With PET-OMat-S+D3(BJ) (machine-learned potential), we obtain for Cd6SSe5 [P3m1, #156] an average volume per atom of 28.1 Å³/atom.
With PBEsol, we obtain for BiSb (bismuth antimonide) [R3m, #160] (+4.5% equibiaxial strain in (11-20)) an average volume per atom of 34.3 Å³/atom.
Calculations on ordered Sn0.25Ge0.75Se [Pm, #6] (uniaxially strained by +2% along [100]) with LDA yield an average volume per atom of 23.0 Å³/atom.
With PET-MAD-S 1.6 (machine-learned potential), we obtain for NaCl-type sodium hydride an average volume per atom of 13.7 Å³/atom. As measured, it has a volume of 14.53 Å³/atom (diffraction).
Calculations on Ti7CoSi8 [Pm, #6] with MACE-MPA-0 (machine-learned potential) yield an average volume per atom of 14.3 Å³/atom.
With PBEsol, we obtain for ordered Zn3Ga0.5Al1.5O6 [Cm, #8] (+1% equibiaxial strain in (001)) an average volume per atom of 10.8 Å³/atom.
With PBE, we obtain for wurtzite cadmium(II) sulfide an average volume per atom of 26.6 Å³/atom. When CdS (P63mc) is measured, the volume is 25.12 Å³/atom (diffraction).
Calculations on β-tridymite silicon(IV) oxide with PBEsol yield an average volume per atom of 17.1 Å³/atom. In experiments on it, the volume is 15.23 Å³/atom (diffraction).
Calculations on L11 PtCu [R-3m] (+1% biaxial strain in the (0001) plane) with LDA yield an average volume per atom of 13.3 Å³/atom.
Calculations on ordered Ta0.2Nb0.8P [P-6m2, #187] with PET-OMAD-S (machine-learned potential) yield an average volume per atom of 15.5 Å³/atom.
Calculations on B3 aluminium arsenide (-3% equibiaxial strain in (001)) with PBE yield an average volume per atom of 22.8 Å³/atom. Measurements on unstrained AlAs (F-43m) find a volume of 22.67 Å³/atom (diffraction).
With PBE+D3(BJ), we obtain for GeSSe [P6_3mc, #186] an average volume per atom of 20.8 Å³/atom.
Calculations on ZrPtSe4 [P2/c] with PBE+D3(BJ) yield an average volume per atom of 22.5 Å³/atom.
Calculations on ordered InSe0.5S0.5 [P3m1, #156] (pressurized to 6 GPa) with PBE+D3(BJ) yield an average volume per atom of 24.2 Å³/atom.
Calculations on GeO2 (germanium oxide) [P6_3/mmc, #194] with PBE yield an average volume per atom of 21.5 Å³/atom. Experimentally, GeO2 (P42/mnm) has a volume of 9.20 Å³/atom (diffraction).
With MACE-MPA-0 (machine-learned potential), we obtain for Au2ZnSnO4 [P-3m1] an average volume per atom of 14.6 Å³/atom.
Calculations on MgGeN2 (magnesium germanium nitride) [R-3m, #166] (-2% equibiaxial strain in (0001)) with PBEsol yield an average volume per atom of 9.1 Å³/atom.
Calculations on Ca3Mn2O8 [R-3m, #166] with PBEsol yield an average volume per atom of 12.2 Å³/atom.
Calculations on Sr2RuTaO6 [P4/mmm, #123] (-0.8% equibiaxial strain in (001)) with r2SCAN yield an average volume per atom of 12.6 Å³/atom.
With LDA, we obtain for In3PAs2 [I-4m2] an average volume per atom of 26.7 Å³/atom.
Calculations on PbCdTe2 [R-3m, #166] (+1.5% equibiaxial strain in (0001)) with PBEsol yield an average volume per atom of 30.5 Å³/atom.
With LDA, we obtain for Zr3Mo3GaSn [R3] (+2.25% uniaxial strain along [1-100]) an average volume per atom of 17.6 Å³/atom.
Calculations on PtCoGeSi [Pmn2_1, #31] with PET-OMat-S (machine-learned potential) yield an average volume per atom of 14.3 Å³/atom.
Calculations on ordered Sn1.5Ge1.5N4 [Imm2, #44] with PBEsol yield an average volume per atom of 11.6 Å³/atom.